First-principles data

At the r2SCANh level, MnSO4 (Cmcm) shows a lattice constant a of 5.274 Å, a lattice parameter b of 8.055 Å and a c of 6.783 Å. Experiment gives MnSO4 (Cmcm) a = 5.267, b = 8.046, c = 6.848 Å (diffraction, on the paper's own axes).
At the r²SCAN level, chalcopyrite CuGaSe2 (I-42d) shows an atomisation energy per atom of 3.52 eV per atom. Experiment gives it a cohesive energy of 3.456 eV per atom (mass spectrometry).
According to SCAN, α-TiPt has a lattice constant a of 4.572 Å, a lattice parameter b of 2.748 Å and a c of 4.820 Å. When it is measured, a = 4.59 Å (powder, X-ray diffraction, on the paper's own axes).
At the optB88-vdW level, Eu (Im-3m) shows a mean atomic volume of 39.2 Å³/atom.
According to revPBE+D3, spinel FeCr2O4 (remark: D3 may have made this false) has an E_f of -1.65 eV per atom. Measurements on it find a formation enthalpy of -1444.7 kJ/mol (chromite, 298 K).
According to r²SCAN, helvite (Be3Mn4Si3O12S) has an E_f of -2.61 eV per atom.
According to HSE, SrCrO4 (P21/c) has a lattice constant a of 6.757 Å, a lattice parameter b of 7.421 Å, a c of 8.606 Å and a β of 126.14 °. As measured, it has a = 7.065, b = 7.376, c = 6.741 Å (monazite-type, P21/n setting, powder XRD, on the paper's own axes).
According to r²SCAN, scheelite SrWO4 has an E_f of -2.89 eV per atom. In the lab, SrWO4 (I41/a) shows a formation enthalpy of -1639 kJ/mol (298 K, Barin's thermochemical tables).
At the vdW-DF-cx level, diamond (C) shows a mean atomic volume of 5.7 Å³/atom. Measurements on C (Fd-3m) find a volume of 5.67 Å³/atom (293 K, diffraction).
According to r2SCAN0, cubic ZrTe3O8 (No. 206) has a calculated smallest valence-to-conduction band separation at the same k-point of 6.26 eV.
At the r2SCANh level, orthorhombic PbCuAsS3 (No. 31) shows a calculated smallest valence-to-conduction band separation at the same k-point of 1.69 eV. In experiments on PbCuAsS3 (Pmn21), the band gap is 1.33 eV (295 K).
According to revTPSS, HoIr (Pm-3m) (remark: 4f moments left out) has an Ir spin moment of 0.00 Bohr magnetons.
According to PET-OMat (a learned potential that was trained on PBE), at its own relaxed structure and not DFT's, rocksalt CaSe (No. 225) has an E_f of -2.02 eV per atom. In the lab, it shows a formation enthalpy of -1.908 eV/atom (single crystal, 298 K).
According to HSE, half-Heusler TiPtSn has a calculated smallest valence-to-conduction band separation at the same k-point of 2.21 eV.
At the SCAN level, NaCl-type LaSb shows an E_f of -1.42 eV per atom. In the lab, it shows a formation enthalpy of -261.1 kJ/mol, or -1.353 eV/atom (300 K, direct-reaction isoperibol calorimetry).
According to r²SCAN, vacancy-ordered double perovskite Rb2TeBr6 has a lattice constant a of 10.867 Å. In experiments on it, a = 10.713 Å (X-ray diffraction).
According to r2SCAN+D3, hexagonal Ti3GeC2 (No. 194) (remark: the same as without the splitting, since it is a metal in r²SCAN+D3) has an ω_max(Γ) with LO-TO splitting of 687 cm-1.
According to HSE, Ba2InSbSe5 (Cmc21) has a lattice constant a of 4.292 Å, a lattice parameter b of 19.189 Å and a c of 13.240 Å. As measured, it has a = 4.305, b = 18.968, c = 13.034 Å (153 K, X-ray diffraction, on the paper's own axes).
At the GGA-PBE level, triclinic CuSO4·5H2O (No. 2) shows a lattice constant a of 5.992 Å, a lattice parameter b of 6.065 Å, a c of 11.342 Å, a lattice angle α of 78.85 °, a β of 81.97 ° and an interaxial angle gamma of 74.30 °. In the lab, it shows a = 5.968, b = 6.096, c = 10.637 Å (single crystal, 100 K, single-crystal X-ray diffraction, on the paper's own axes).
According to r2SCANh, C-type Lu2O3 has a polycrystalline shear modulus G of 76.3 GPa, an isotropic modulus of elasticity E of 198 GPa, a ν_iso of 0.300, a single-crystal elastic constant C11 of 252 GPa, a single-crystal elastic constant C12 of 122 GPa and a single-crystal elastic constant C13 of 122 GPa. When it is measured, the shear modulus is 69.31 GPa (Mn2O3 type, polycrystal, 293 K, 96% dense, resonance), the Young's modulus is 204 GPa (powder, sonic resonance) and the Poisson's ratio is 0.3 (ceramic).
At the GGA-PBE level, perovskite YTiO3 (No. 62) shows an E_f of -3.20 eV per atom.
At the B3LYP level, delafossite PdCrO2 shows a mean atomic volume of 11.6 Å³/atom.
At the LAK level, rhombohedral LiNO3 (No. 167) shows a calculated smallest valence-to-conduction band separation at the same k-point of 4.13 eV.
At the rVV10 level, orthorhombic Rb2CuCl4 (No. 64) shows a Cu spin moment of 0.52 Bohr magnetons.